Simulation summary

We ran DFT (r2SCAN) on monoclinic lanthanum disilicate (space group No. 14) (remark: without LO-TO splitting) and found that its top zone-centre optical mode is 1062 cm⁻¹.
We ran PBEsol+U on cubic manganese chromite (space group No. 227) (remark: without LO-TO splitting) and found that its top zone-centre optical mode is 666 cm⁻¹.
We ran DFT (r2SCAN) on rhombohedral In1 Mg2 O6 Sb1 (space group No. 146) (remark: without LO-TO splitting) and found that its top zone-centre optical mode is 701 cm⁻¹.
We ran DFT (r2SCAN) on tetragonal potassium azide (space group No. 140) (remark: without LO-TO splitting) and found that its top zone-centre optical mode is 2109 cm⁻¹. When it is measured, the highest zone-centre phonon is 2002 cm⁻¹ (infrared).
We ran DFT (r2SCAN) on orthorhombic S5 Sm2 Th1 (space group No. 62) (remark: without LO-TO splitting) and found that its top zone-centre optical mode is 346 cm⁻¹.
We ran DFT (r2SCAN) on monoclinic C6 Cs2 Mn1 N6 Na1 (space group No. 14) (remark: without LO-TO splitting) and found that its top zone-centre optical mode is 2179 cm⁻¹. As measured, it has a highest zone-centre phonon of 2122 cm⁻¹ (powder, infrared absorption).
We ran DFT (r2SCAN) on Pb3ZrTi2O9 (space group Pmm2) (remark: without LO-TO splitting) and found that its top zone-centre optical mode is 734 cm⁻¹.
When BaYFe4O7 (space group C2) is calculated with r2SCAN+U (remark: has imaginary modes; without LO-TO splitting), the top zone-centre optical mode is 640 cm⁻¹.
When CaSnO3 (space group Cmcm) is calculated with DFT (r2SCAN) (remark: without LO-TO splitting), the top zone-centre optical mode is 694 cm⁻¹.
When monoclinic C₁₆H₁₂FeN₆S₄ (space group No. 14) is calculated with r2SCAN+rVV10 (remark: without LO-TO splitting), the top zone-centre optical mode is 3293 cm⁻¹.
We ran DFT (r2SCAN) on orthorhombic Al5 As3 S3 (space group No. 25) (remark: without LO-TO splitting) and found that its top zone-centre optical mode is 519 cm⁻¹.
When tetragonal perovskite strontium tantalum oxynitride is calculated with DFT (r2SCAN) (remark: has imaginary modes; without LO-TO splitting), the top zone-centre optical mode is 916 cm⁻¹.
When monoclinic Ga1 O4 Pd1 Zn1 (space group No. 12) is calculated with DFT (r2SCAN) (remark: without LO-TO splitting), the top zone-centre optical mode is 654 cm⁻¹.
When orthorhombic Ag2 Si1 Te3 (space group No. 36) is calculated with r2SCAN+rVV10 (remark: without LO-TO splitting), the top zone-centre optical mode is 371 cm⁻¹.
We ran r2SCAN+U on monoclinic Fe5 O7 (space group No. 8) (remark: has imaginary modes; without LO-TO splitting) and found that its top zone-centre optical mode is 661 cm⁻¹.
When LiMg4Os2H13 (space group P63/mmc) is calculated with DFT (r2SCAN) (remark: without LO-TO splitting), the top zone-centre optical mode is 2121 cm⁻¹.
When ReOF4 (space group C2/c) is calculated with r2SCAN+rVV10 (remark: without LO-TO splitting), the top zone-centre optical mode is 1128 cm⁻¹.
When monoclinic Ag1 Sc1 Se3 Sr1 (space group No. 11) is calculated with DFT (r2SCAN) (remark: without LO-TO splitting), the top zone-centre optical mode is 250 cm⁻¹.
When monoclinic O14 P2 Sr2 Te2 Zn3 (space group No. 14) is calculated with DFT (r2SCAN) (remark: has imaginary modes; without LO-TO splitting), the top zone-centre optical mode is 1098 cm⁻¹.
We ran r2SCAN+rVV10 on monoclinic Sb1 Si1 (space group No. 12) (remark: without LO-TO splitting) and found that its top zone-centre optical mode is 486 cm⁻¹.
We ran DFT (r2SCAN) on tetragonal B2 Fe2 Tb1 (space group No. 139) (remark: without LO-TO splitting) and found that its top zone-centre optical mode is 541 cm⁻¹.
We ran DFT (r2SCAN) on orthorhombic Al1 La3 Mg1 O8 Sr1 (space group No. 38) (remark: without LO-TO splitting) and found that its top zone-centre optical mode is 738 cm⁻¹.
We ran DFT (r2SCAN) on Ag2CuAlO4 (space group P2/m) (remark: without LO-TO splitting) and found that its top zone-centre optical mode is 664 cm⁻¹.
When Ti3P-type Ta₃Ge is calculated with DFT (r2SCAN) (remark: without LO-TO splitting), the top zone-centre optical mode is 284 cm⁻¹.